Computed values

compound; space group; case; functional; remark; result; observed
LuScGeSiO7; P1; -; PBE; doubtful: it includes the strain energy of another functional's geometry; energy relative to the composition-weighted average of Sc2GeSiO7 and Lu2GeSiO7 in their Cm forms -1.427 meV per atom; -
GaS; P63mc; 2D sheet, 3-layer-thick film; PBE+D3(BJ); -; ionisation energy 5.78 eV; GaS (P63/mmc): ionisation energy 6.5 eV
Fe2GeS2Se; Pc; -; MACE-MPA-0 (machine-learned potential); -; formation enthalpy -0.36 eV per atom; -
In4Te2SeS; P3m1; P substituting for S, 1 in 4; PBE+D3(BJ); doubtful: the moment doesn't fit the electron count, so bands are partly filled on this k-mesh; "cell spin magnetic moment 0.555 μB; largest on-site spin moment 0.075 μB"; -
ordered Mg0.5Zn0.5O; R-3m; neutral O vacancy, -3% equibiaxial strain in (0001) ∥ cubic {111}, supercell size: 28 atoms; LDA (VWN); -; "calculated width of the largest electronic gap close to E_F 2.661 eV; calculated energy gap between occupied and unoccupied states 2.661 eV"; Mg0.5Zn0.5O (alloy, P63mc): band gap 4.5 eV (film)
Sn3S4Se2; Cm; 2D sheet, 1 layer thick; PBE+D3(BJ); doubtful; ionisation energy 6.10 eV; -
Cs4PBr; R-3m; (11-20) surface plane, 12.5 Å thick film; r2SCAN; -; calculated min. direct gap 0.257 eV; -
Cd2ZnS3; I-4m2; (100) surface plane, 6.1 Å thick film; PBE; -; calculated min. direct gap 1.792 eV; -
CdZn3Se3Te; Cm; -; revPBE; doubtful: it includes the strain energy of another functional's geometry; formation enthalpy -0.54 eV per atom; -
InAl2P2As; P3m1; -; PBEsol; -; "calculated width of the largest electronic gap close to E_F 1.287 eV; calculated energy gap between occupied and unoccupied states 1.287 eV"; -
Ta2NbC3; P-3m1; -; PET-MAD-S 1.6 (machine-learned potential); -; bulk modulus B_0 240 GPa; -
Cd2Hg2TeSSe2; Pm; -; PET-OMAD-S (machine-learned potential); -; energy relative to the composition-weighted average of CdHgSSe and CdHgTeSe in their R3m forms 8.354 meV per atom; -
WRuO4; Cmmm; (010) surface plane, 10.3 Å thick film; PBEsol; -; near-Fermi-level density of states (DOS, window half-width ≈ 0.2 eV) 0.447 states/eV per atom; -
La3FeO6; R3; P substitutional on O (next to 1 Fe and 3 La), substitution level 1/18; PBE+U; -; "cell spin magnetic moment 14 μB; largest on-site spin moment 4.126 μB"; -
Ti4HgPbC2; P-6m2; (11-20) surface plane, 7.8 Å thick film; PBEsol; -; surface formation energy 2.13 J/m2; -
In2B3N5; Imm2; C substitutional on N (site 1 of 3), 10% C substitution; PBE+D3(BJ); doubtful; "cell spin magnetic moment 0.408 μB; largest on-site spin moment 0.113 μB"; -
SiO2; I-4; (110) surface, 6.3 Å film; PBE; -; "mean nearest-neighbour distance 1.588 angstrom; geometric slab thickness excluding atomic radii 5.788 angstrom; minimum interatomic distance 1.523 angstrom"; -
ordered W0.5Mo0.5Se2; P-3m1; neutral Se on the W site, 36-atom host supercell; PBE+D3(BJ); doubtful; "cell spin magnetic moment 0.456 μB; largest on-site spin moment 0.104 μB"; -
Cd3ZnSe2Te2; P3m1; Cu substitutional on Zn, substitution level 1/4; r2SCAN; doubtful: the moment doesn't fit the electron count, so bands are partly filled on this k-mesh; "calculated width of the largest electronic gap close to E_F 0.790 eV; calculated energy gap between occupied and unoccupied states 0.000 eV"; -
ordered Si0.5Sn0.5; P63mc; (10-10) surface plane, H-terminated 7.3 Å slab; PBEsol; -; calculated min. direct gap 0.956 eV; -
Ta2NbN3; P-6; -; PBE; -; near-Fermi-level density of states (DOS, window half-width ≈ 0.4 eV) 0.116 states/eV per atom; -
Fe2PCl; -; Si substituting for P in a sheet, 25% Si; WC; -; "near-Fermi-level density of states (DOS, window half-width ≈ 0.4 eV) 0.737 states/eV per atom; spin polarization around the Fermi energy -16.32 %"; -
NiAs-type IrSn; P63/mmc; (10-10) surface, 13.8 Å film; LDA; -; near-Fermi-level density of states (DOS, window half-width ≈ 0.2 eV) 0.461 states/eV per atom; -
ordered W0.5Mo0.5; Pmmm; (001) surface plane, 6.7 Å thick film; PET-MAD-S 1.6 (machine-learned potential); -; surface formation energy 3.29 J/m2; -